Simulation summary

Crystal, Symmetry, Case, lab value, Functional, Remark, Result
zincblende GaP, -, -, "shear modulus = 56 GPa (polycrystal, 298 K), Young's modulus = 142.9 GPa (zincblende, isotropic polycrystal average), C11 = 141.2 GPa (zincblende, single crystal, 300 K, n-type, 1-8e16 cm-3), C12 = 62.53 GPa (zincblende, single crystal, 300 K, n-type, 1-8e16 cm-3), C44 = 70.47 GPa (zincblende, single crystal, 300 K, n-type, 1-8e16 cm-3), Poisson's ratio = 0.307 (zincblende)", WC, -, shear modulus (Hill average) 53.66 GPa; Young's modulus (Hill average) 132.9 GPa; elastic constant C11 135.1 GPa; elastic constant C12 59.27 GPa; elastic constant C44 67.73 GPa; Poisson's ratio (Hill average) 0.238
PbBi2Te4, -, "two-dimensional crystal, 2L, parallel, top-layer Te over bottom-layer Bi", -, r2SCAN+rVV10, -, ionization energy 5.3 eV
LiAlPI, P63mc, -, -, DFT-PBEsol, -, calculated band gap 0.0 eV
InSbSeTe2, -, two-dimensional crystal, -, DFT-PBE, -, calculated smallest direct gap 0.648 eV
CdBr2, -, "two-dimensional crystal, bilayer, one layer rotated by 180°, Br directly above Br", -, HSEsol, -, electron affinity 3.8 eV
WMoS4, "P-6m2, no. 187", -, -, MACE-MPA-0+D3(BJ) (machine-learned potential), -, formation energy -1.0 eV per atom
HfMoN2, "P-3m1, no. 164", -, -, optB88-vdW, -, density of states within about 0.4 eV of the Fermi level 0.347 states/eV per atom
CuAgIn5Sn, P4mm, 2 + 2 superlattice, -, DFT-r2SCAN, -, volume 23 Å³ per atom
Ga2TeSe, -, "sheet, two layers, parallel, Te over a hollow", -, DFT (LDA), doubtful, electron affinity 4.6 eV
Co3SiGe, P3m1, 2 + 2 superlattice, -, DFT-PBEsol, -, density 7.700 g/cm³; mean distance to the nearest neighbour 2.280 Å; lattice constant a 3.806 Å; lattice constant c 9.541 Å; mean distance from Ge to its 3 nearest neighbours 2.338 Å; mean distance from Si to its 3 nearest neighbours 2.276 Å
Sn2Ge2S4Se3Te, "P3m1, no. 156", 2:2 superlattice, -, r2SCAN+rVV10, doubtful: it includes the strain energy of another functional's geometry, formation energy -0.3 eV per atom
Na6BiP, "P-6m2, no. 187", 3:3 superlattice, -, PET-OMat-S (machine-learned potential), -, formation energy -0.3 eV per atom
Hg2SiGeN4, "P3m1, no. 156", 2:2 superlattice, -, MACE-MPA-0 (machine-learned potential), -, volume 13 Å³ per atom
K2SnGeSb2, "P3m1, no. 156", 2:2 superlattice, -, PET-OMAD-S (machine-learned potential), -, volume 33 Å³ per atom
anatase TiO2, I41/amd, -, "volume = 11.35 Å³/atom (298 K, diffraction)", rigid-ion Morse (force field), -, volume 11 Å³ per atom
InBr, "Cmcm, no. 63", -, static permittivity = 34.7, DFT-PBEsol, doubtful, static dielectric constant 39